DFT results

| crystal | symmetry | system | theory | enthalpy of formation [eV atom⁻¹] | expt. |
|---|---|---|---|---|---|
| CrO2Cl2 | Fdd2, orthorhombic | - | DFT-PBE | -1.28 | - |
| Rb3Fe2O3(PO4) | Cm, monoclinic | - | DFT-PBE | -1.83 | - |
| Fe2(OH)3Br | Pm, monoclinic | - | r2SCAN+rVV10 | -1.07 | - |
| LuCr2Si2 | I4/mmm, tetragonal | - | DFT-r2SCAN | -0.52 | - |
| LaOsAl2 | Cmcm | - | DFT-r2SCAN | -0.50 | - |
| CuMnS2 | Pna21 | - | DFT-PBE | -0.42 | - |
| CeRhAs | Pnma, orthorhombic | - | DFT-PBE | -1.13 | - |
| wurtzite-derived Mg2SbN3 | Cmc21 | - | DFT-r2SCAN | -0.53 | - |
| AgBI4 | Cc, monoclinic | - | r2SCAN+rVV10 | -0.10 | - |
| K2Te5 | Cmce, orthorhombic | - | r2SCAN+rVV10 | -0.59 | - |
| LaRhZn2 | Pnma, orthorhombic | - | DFT-r2SCAN | -0.63 | - |
| Tl(PF6)Ar2 | P4/mbm, tetragonal | - | DFT-r2SCAN | -2.15 | - |
| MgMnSi | P4/nmm, tetragonal | - | DFT-r2SCAN | -0.25 | - |
| La2PtSi2 | Cmcm, orthorhombic | - | DFT-r2SCAN | -1.04 | - |
| LiYFeH6 | F-43m, cubic | - | DFT-r2SCAN | -0.54 | - |
| CaPt2Cu3 | P6/mmm, hexagonal | - | DFT-r2SCAN | -0.44 | - |
| Li3SbS4 | I-42m, tetragonal | - | r2SCANh | -1.01 | - |
| RbPb2F5 | I4/mcm | - | r2SCAN+rVV10 | -2.62 | - |
| EuPd2Bi2 | P4/nmm | - | r2SCAN+rVV10 | -0.63 | - |
| FeScO3 | Pnma, orthorhombic | - | r2SCAN+U | -2.80 | - |
| Ta2Os5SiB | Pmc21 | - | DFT-PBE | -0.31 | - |
| LiRuO3 | R3c | - | DFT-HSE06 | -1.30 | - |
| ST12 Si | - | - | DFT-PBE | 0.17 | - |
| half-Heusler MgCuSn | - | - | DFT-r2SCAN | -0.19 | - |
| Cs4PdSn4 | P42/n | - | DFT-r2SCAN | -0.39 | - |
| CsAu5Se3 | Pmma, orthorhombic | - | DFT-PBE | -0.33 | - |
| MnPd2Bi | Fm-3m, cubic | - | r2SCAN+rVV10 | -0.30 | - |
| LiPd2F5 | C2221, orthorhombic | - | DFT-r2SCAN | -1.83 | - |
| Li4Fe2Zr2O9 | Cmmm, orthorhombic | - | r2SCAN+U | -2.64 | - |
| Ba2Au15As2 | C2/m | no spin | DFT-r2SCAN | -0.26 | - |
| TiV2Si | P42/mmc, tetragonal | - | DFT-PBE | -0.41 | - |
| beta-Li3PO4 | - | - | DFT-PBE | -2.40 | formation enthalpy = -2096 kJ/mol, or -2.715 eV/atom (powder, 298.15 K, evaluated thermochemical data) |